compound & space group & system & theory & result & measured \\
\hline
half-Heusler PtTiGe & F-43m, #216 & -0.75% uniaxial strain parallel to [110] & r2SCAN & D_calc 9.992 g cm⁻³; average nearest-neighbour interatomic distance 2.569 angstrom; shortest center-to-vertex distance in the Ge coordination polyhedron 2.570 angstrom; longest Ge–neighbour distance in the first coordination sphere 2.576 angstrom; mean transverse strain ε_trans 0.239 % & - \\
tetragonal HfRb2FBr5 & I4mm, #107 & - & r2SCAN & D_calc 4.240 g cm⁻³; average nearest-neighbour interatomic distance 2.717 angstrom; lattice parameter a 7.633 angstrom; unit cell dimension c 10.32 angstrom; d_avg (F site to first-shell neighbours) 1.930 angstrom & - \\
monoclinic ordered Sr0.5Ca0.5AlSiO4F & C2, #5 & - & r2SCAN & D_calc 3.780 g cm⁻³; average nearest-neighbour interatomic distance 1.774 angstrom; lattice parameter a 6.510 angstrom; unit-cell edge length b 8.598 angstrom; unit cell dimension c 6.965 angstrom; β (conventional cell) 114.5 ° & - \\
K2SrIn & P4/mmm & - & r2SCAN & D_calc 2.286 g cm⁻³; average nearest-neighbour interatomic distance 3.823 angstrom; lattice parameter a 4.187 angstrom; unit cell dimension c 11.63 angstrom; average distance from the K site to its 13 nearest neighbors 4.202 angstrom & - \\
orthorhombic Pd5Hf & Cmmm, #65 & - & r2SCAN & D_calc 12.64 g cm⁻³; average nearest-neighbour interatomic distance 2.774 angstrom; lattice parameter a 3.996 angstrom; unit-cell edge length b 11.71 angstrom; unit cell dimension c 3.992 angstrom; average distance from the Hf site to its 12 nearest neighbors 2.793 angstrom & - \\
tetragonal Al2S2Se & I41md, #109 & - & r2SCAN & D_calc 2.664 g cm⁻³; average nearest-neighbour interatomic distance 2.287 angstrom; lattice parameter a 6.864 angstrom; unit cell dimension c 10.43 angstrom; average distance from the Al site to its 4 nearest neighbors 2.307 angstrom & - \\
rhombohedral Cd3GeI8 & R-3m, #166 & - & r2SCAN+rVV10 & D_calc 5.486 g cm⁻³; average nearest-neighbour interatomic distance 2.995 angstrom; lattice parameter a 8.481 angstrom; unit cell dimension c 20.77 angstrom; mean Ge–neighbor distance (6 nearest neighbors) 3.004 angstrom; mean Cd–neighbor distance (6 nearest neighbors) 2.995 angstrom & - \\
orthorhombic ordered LaTa0.5Nb1.5Rh2 & C222, #21 & - & r2SCAN & D_calc 9.049 g cm⁻³; average nearest-neighbour interatomic distance 2.739 angstrom; lattice parameter a 6.353 angstrom; unit-cell edge length b 10.50 angstrom; unit cell dimension c 6.324 angstrom; average distance from the Rh site to its 5 nearest neighbors 2.603 angstrom & - \\
Mg2GeO4 & Cmc21 & - & r2SCAN & D_calc 4.689 g cm⁻³; average nearest-neighbour interatomic distance 1.925 angstrom; lattice parameter a 2.858 angstrom; unit-cell edge length b 9.587 angstrom; unit cell dimension c 9.578 angstrom; average distance from the Ge site to its 6 nearest neighbors 1.919 angstrom & Mg2GeO4 (olivine, Pnma): density = 4.029 g/cm³ (single crystal, 298 K) \\
hexagonal TiGe & P63/mmc, #194 & - & r2SCAN & D_calc 5.766 g cm⁻³; average nearest-neighbour interatomic distance 2.602 angstrom; lattice parameter a 3.857 angstrom; unit cell dimension c 5.387 angstrom; average distance from the Ti site to its 6 nearest neighbors 2.602 angstrom & TiGe (orthorhombic, Pmm2): density = 5.86 g/cm³ \\
rhombohedral In7P2AsSb4 & R3m, #160 & - & r2SCAN & D_calc 5.382 g cm⁻³; average nearest-neighbour interatomic distance 2.678 angstrom; lattice parameter a 4.462 angstrom; unit cell dimension c 76.64 angstrom; average distance from the In site to its 4 nearest neighbors 2.737 angstrom & - \\
hexagonal ordered CdW0.5Mo0.5N2 & P-6m2, #187 & - & r2SCAN & D_calc 10.21 g cm⁻³; average nearest-neighbour interatomic distance 2.200 angstrom; lattice parameter a 2.973 angstrom; unit cell dimension c 11.91 angstrom; average distance from the Cd site to its 6 nearest neighbors 2.434 angstrom & - \\
Pb5STe4 & R3m & - & HSE06 & D_calc 5.998 g cm⁻³; average nearest-neighbour interatomic distance 2.968 angstrom; lattice parameter a 4.362 angstrom; unit cell dimension c 79.57 angstrom; average distance from the Pb site to its 4 nearest neighbors 3.162 angstrom & - \\
ScNaTe2 & P-3m1 & - & r2SCAN & D_calc 4.614 g cm⁻³; average nearest-neighbour interatomic distance 3.019 angstrom; lattice parameter a 4.217 angstrom; unit cell dimension c 7.550 angstrom; average distance from the Na site to its 6 nearest neighbors 3.219 angstrom & - \\
LiVSe3 & Cm & - & r2SCAN & D_calc 3.797 g cm⁻³; average nearest-neighbour interatomic distance 2.311 angstrom; lattice parameter a 12.88 angstrom; unit-cell edge length b 3.891 angstrom; unit cell dimension c 5.738 angstrom; β (conventional cell) 116.3 ° & - \\
rhombohedral ordered Cd0.6Hg0.4S0.8Te0.2 & R3m, #160 & - & r2SCAN & D_calc 6.027 g cm⁻³; average nearest-neighbour interatomic distance 2.578 angstrom; lattice parameter a 4.257 angstrom; unit cell dimension c 52.37 angstrom; average distance from the Hg site to its 4 nearest neighbors 2.648 angstrom & - \\
hexagonal AlLaGe & P6/mmm, #191 & - & r2SCAN & D_calc 5.366 g cm⁻³; average nearest-neighbour interatomic distance 2.805 angstrom; lattice parameter a 4.423 angstrom; unit cell dimension c 8.713 angstrom; average distance from the Al site to its 3 nearest neighbors 2.554 angstrom & - \\
BaPbGe2O6 & Fm-3m & - & r2SCAN & D_calc 8.336 g cm⁻³; average nearest-neighbour interatomic distance 2.100 angstrom; lattice parameter a 7.757 angstrom; average distance from the Pb site to its 12 nearest neighbors 2.742 angstrom & - \\
rhombohedral ordered CaTe0.25Se0.75 & R-3m, #166 & - & r2SCAN & D_calc 3.943 g cm⁻³; average nearest-neighbour interatomic distance 3.006 angstrom; lattice parameter a 4.272 angstrom; unit cell dimension c 41.97 angstrom; average distance from the Ca site to its 6 nearest neighbors 3.024 angstrom & - \\
orthorhombic CaMg3O4 & Pmmm, #47 & - & HSE06 & D_calc 3.497 g cm⁻³; average nearest-neighbour interatomic distance 2.129 angstrom; lattice parameter a 3.066 angstrom; unit-cell edge length b 4.425 angstrom; unit cell dimension c 6.196 angstrom; average distance from the Ca site to its 6 nearest neighbors 2.262 angstrom & - \\
hexagonal ordered MgSe0.75S0.25 & P63mc, #186 & - & r2SCAN & D_calc 3.012 g cm⁻³; average nearest-neighbour interatomic distance 2.497 angstrom; lattice parameter a 8.334 angstrom; unit cell dimension c 6.713 angstrom; mean Se–neighbor distance (4 nearest neighbors) 2.567 angstrom; mean S–neighbor distance (4 nearest neighbors) 2.462 angstrom & - \\
cubic AlReNb6 & Pm-3, #200 & - & r2SCAN & D_calc 9.257 g cm⁻³; average nearest-neighbour interatomic distance 2.617 angstrom; lattice parameter a 5.171 angstrom; average distance from the Re site to its 12 nearest neighbors 2.877 angstrom & - \\
LaIrIn5 & P4/mmm & - & r2SCAN & D_calc 8.863 g cm⁻³; average nearest-neighbour interatomic distance 2.934 angstrom; lattice parameter a 4.718 angstrom; unit cell dimension c 7.618 angstrom; average distance from the Ir site to its 8 nearest neighbors 2.778 angstrom & a = 4.69 Å (single crystal, single-crystal X-ray diffraction) \\
tetragonal CuBaF4 & P4/mbm, #127 & - & HSE06 & D_calc 4.636 g cm⁻³; average nearest-neighbour interatomic distance 2.025 angstrom; lattice parameter a 5.940 angstrom; unit cell dimension c 5.622 angstrom; average distance from the Ba site to its 6 nearest neighbors 2.678 angstrom & - \\
rhombohedral AgNi2Co & R-3m, #166 & - & r2SCAN & D_calc 9.556 g cm⁻³; average nearest-neighbour interatomic distance 2.484 angstrom; lattice parameter a 2.594 angstrom; unit cell dimension c 25.43 angstrom; average distance from the Ag site to its 12 nearest neighbors 2.670 angstrom & - \\
monoclinic Cd3AsBr2Cl & Pm, #6 & - & PBEsol & D_calc 4.273 g cm⁻³; average nearest-neighbour interatomic distance 2.576 angstrom; lattice parameter a 7.134 angstrom; unit-cell edge length b 4.461 angstrom; unit cell dimension c 7.418 angstrom; β (conventional cell) 91.09 ° & - \\
tetragonal Pt5AlP & P4/mmm, #123 & - & r2SCAN & D_calc 16.40 g cm⁻³; average nearest-neighbour interatomic distance 2.532 angstrom; lattice parameter a 3.915 angstrom; unit cell dimension c 6.828 angstrom; average distance from the Al site to its 12 nearest neighbors 2.770 angstrom & a = 3.896, c = 6.818 Å (tetragonal) \\
trigonal GaAgSe2 & P3m1, #156 & - & r2SCAN & D_calc 5.487 g cm⁻³; average nearest-neighbour interatomic distance 2.440 angstrom; lattice parameter a 4.095 angstrom; unit cell dimension c 6.991 angstrom; average distance from the Ag site to its 4 nearest neighbors 2.597 angstrom & GaAgSe2 (chalcopyrite, I-42d): density = 5.7 g/cm³ (298 K) \\
monoclinic ordered LiGaSe0.5S1.5 & C2, #5 & - & HSE06 & D_calc 3.274 g cm⁻³; average nearest-neighbour interatomic distance 2.337 angstrom; lattice parameter a 11.83 angstrom; unit-cell edge length b 5.615 angstrom; unit cell dimension c 5.682 angstrom; β (conventional cell) 118.0 ° & - \\
cubic WV4Ti & F-43m, #216 & (001)-plane biaxial strain: +2% & r2SCAN & D_calc 8.316 g cm⁻³; average nearest-neighbour interatomic distance 2.589 angstrom; shortest center-to-vertex distance in the Ti coordination polyhedron 2.887 angstrom; longest Ti–neighbour distance in the first coordination sphere 3.047 angstrom; strain along the (001) plane normal -2.488 % & - \\
rhombohedral ordered IrSbSe0.75S0.25 & R3, #146 & - & HSE06 & D_calc 10.86 g cm⁻³; average nearest-neighbour interatomic distance 2.532 angstrom; lattice parameter a 8.678 angstrom; unit cell dimension c 10.72 angstrom; average distance from the Sb site to its 4 nearest neighbors 2.593 angstrom & - \\
rhombohedral ordered In0.8Al0.2P0.2Sb0.8 & R3m, #160 & - & r2SCAN & D_calc 5.201 g cm⁻³; average nearest-neighbour interatomic distance 2.703 angstrom; lattice parameter a 4.490 angstrom; unit cell dimension c 55.09 angstrom; average distance from the In site to its 4 nearest neighbors 2.765 angstrom & - \\